compound; space group; case; functional; remark; result; measured
rhombohedral ZrNbC2(10-10) surface; R-3m; 4.6 Å thick; DFT-PBEsol; -; DOS near E_F (about ±0.2 eV) 0.667 states/eV per atom; -
tetragonal Sc3InN4; I4/mmm; neutral scandium vacancy defect (v(Sc)) (site 2 of 2), relative to the pure elements, supercell of 32 atoms; DFT-PBE; doubtful: it includes the strain energy of another functional's geometry; energy of formation 8.92 eV; -
TiFe; -; (110) film, about 8 Å thick; DFT (LDA); -; DOS near E_F (about ±0.2 eV) 0.966 states/eV per atom; -
rhombohedral InGaO2; R3m; free-standing 2D crystal, 2 ML; PBE+D3(BJ); -; cleavage energy 0.47 J m-2; -
rhombohedral BiSbSe2Te; R-3m; -; SevenNet-0+D3(BJ) (machine-learned potential); -; compression modulus 43 GPa; BiSbSe2Te (alloy, R-3m): bulk modulus = 46.5 GPa (high-pressure X-ray diffraction)
trigonal Ga4Al2P3As3; P3m1; -; DFT (r2SCAN); -; "a-axis length 3.923 angstrom; unit cell dimension c 19.41 angstrom"; -
orthorhombic HfSnS4(110) surface; Imma; 10.2 Å thick; DFT-PBE; -; VBM depth below vacuum 6.32 eV; -
monoclinic BaSnS2(010) surface; P21/c; 18.1 Å thick; DFT-PBEsol; -; electron affinity 2.05 eV; -
anatase-type tin(IV) oxide; I41/amd; -; DFT-PBE; -; theoretical electronic band gap 1.38 eV; SnO2 (P42/mnm): band gap = 3.5 eV (n-type electrode)
Mo4SeS3Te4; -; sheet; Stillinger-Weber (force field); doubtful: the cell and its end members may not have kept one structure; mixing enthalpy ΔH_mix with respect to MoSeTe and MoSTe in the same 2D structure 0.362 meV/atom; -
orthorhombic Ti4NbN5(001) surface; Immm; 22.8 Å thick; DFT-PBE; -; work function φ 3.04 eV; -
rhombohedral InGaSe2; R3m; -; PET-OMat-S+D3(BJ) (machine-learned potential); -; "Hill-averaged shear modulus G_H 17.41 GPa; isotropic Young's modulus in the Voigt–Reuss–Hill (VRH) scheme 43.82 GPa; c11 74.03 GPa; c12 23.09 GPa; c13 11.49 GPa; c33 44.40 GPa"; -